formula; space group; case; experiment; functional; remark; highest optical phonon frequency at Γ [cm⁻¹]
orthorhombic ZrTiCu; Cmmm, No. 65; -; -; hybrid DFT (HSE06); without LO-TO splitting; 261
monoclinic C18H10I2N2; P2_1/c, No. 14; -; -; rVV10; without LO-TO splitting; 3449
cubic ordered GeTe0.75Se0.25; Pm-3m, No. 221; -; -; MACE-MPA-0 (machine-learned potential); without LO-TO splitting; 92
monoclinic Sr3Al2Sn4; C2/m, No. 12; -; -; PET-OMat-S (machine-learned potential); without LO-TO splitting; 231
tetragonal CoNi2Ge; P4/mmm, No. 123; -; -; PET-OMat-S (machine-learned potential); without LO-TO splitting; 291
tetragonal Y2MnNi4Sb3; P-4m2, No. 115; -; -; MACE-MPA-0 (machine-learned potential); without LO-TO splitting; 260
trigonal Hf3ZrBi2P2; P3m1, No. 156; -; -; PET-OMat-S (machine-learned potential); without LO-TO splitting; 373
Sr2CdH6; P-3m1; -; -; SevenNet-0 (machine-learned potential); without LO-TO splitting; 1108
orthorhombic ordered HgSe0.125Te0.875; Pmm2, No. 25; -; -; Stillinger-Weber (force field); without LO-TO splitting; 200
tetragonal TaNi4Al5; P4/mmm, No. 123; -; -; DFT-PBEsol; without LO-TO splitting; 368
trigonal Fr3HI2; P-3m1, No. 164; -; -; HSEsol; without LO-TO splitting; 497
Ga2TeSe; P-6m2; -; -; MACE-MPA-0+D3(BJ) (machine-learned potential); without LO-TO splitting; 262
chalcopyrite lithium indium telluride; -; -; -; DFT-PBEsol; without LO-TO splitting; 329
CaF2-type nickel disilicide; -; under biaxial strain of +1.5% in the (001) plane, other dimensions fixed; -; SevenNet-l3i5 (machine-learned potential); without LO-TO splitting; 267
beta-cristobalite-type germanium oxide; I-42d, No. 122; -; GeO2 (rutile-type, P42/mnm): highest zone-centre phonon 873 cm⁻¹ (300 K, micro-Raman spectroscopy); DFT-PBEsol; without LO-TO splitting; 895
rhombohedral Tl3SeO3F3; R3m, No. 160; -; -; SevenNet-0 (machine-learned potential); without LO-TO splitting; 717